Computed values

| Compound | Symmetry | Theory | Result | measured |
|---|---|---|---|---|
| rock-salt KF | - | HSE06 | highest vibration at Γ, without the longitudinal shift, in HSE06 176 cm⁻¹; strength of the strongest infrared line in HSE06 293 km/mol per formula unit; strength per volume of all the infrared lines in HSE06 7.58 km/mol per Å³; share of the strongest infrared line in the strength of all, in HSE06 100 %; frequency of the strongest infrared line in HSE06 176 cm⁻¹ | highest zone-centre phonon 185.8 cm⁻¹ |
| Cs2PbO3 | Cmcm | HSE06+D3 | highest vibration at Γ, without the longitudinal shift, in HSE06 618 cm⁻¹; share of the strongest infrared line in the strength of all, in HSE06 28 %; strength of the strongest infrared line in HSE06 799 km/mol per formula unit; strength per volume of all the infrared lines in HSE06 21.95 km/mol per Å³; frequency of the strongest infrared line in HSE06 392 cm⁻¹ | - |